Simulation summary

At the DFT (PBEsol) level, Rb3KZn2Pb2 (Pm) shows a Hill-averaged shear modulus G_H of 6.34 GPa, an aggregate Young's modulus Y (VRH) of 16.37 GPa, an isotropic Poisson ratio (VRH) of 0.291, a longitudinal sound velocity v_l (polycrystalline) of 2.173 km s⁻¹ and a polycrystalline transverse sound velocity of 1.179 km s⁻¹.
At the DFT (PBEsol) level, AuAgBaSiTe3Se (P1, no. 1) (remark: doubtful: the gap is so narrow that the bands may be crossed or inverted) shows a calculated smallest valence-to-conduction band gap at the same k-point of 0.116 eV.
At the DFT (r2SCAN) level, Ge5SSe2Te2 (R-3m, no. 166) (under an applied pressure of 3 GPa) shows a cell parameter a of 3.987 Å, a lattice parameter c of 48.54 Å, a ρ of 6.025 g/cm³, a mean nearest-neighbour distance of 2.796 Å, a minimum distance from Ge to its nearest neighbors of 2.710 Å and a largest Ge–ligand distance in the first coordination shell of 2.904 Å.
At the DFT (r2SCAN) level, Fr3CuAg2Bi2 intermetallic (C2/m, no. 12) shows a volume of 40 A^3/atom.
At the hybrid DFT (HSE06) level, Na2TaVS4 (P-6) shows an energy relative to the P-6m2 ordering of -6.389 meV per atom.
According to evGW0@r2SCAN, Zn6Mg2SeSTe6 (Cm, no. 8) has a calculated energy gap of 2.6 eV.
According to MACE-MPA-0 (machine-learned potential), the barium europium titanium oxide Ba3EuTi4O10 (I4/mmm, no. 139) has a volume of 15 A^3/atom.
At the DFT (r2SCAN) level, the calcium chromium fluoride CaCrF6 (R-3, no. 148) (remark: doubtful) shows a volume of 14 A^3/atom. Experiment gives it a volume of 14.54 Å³/atom (diffraction).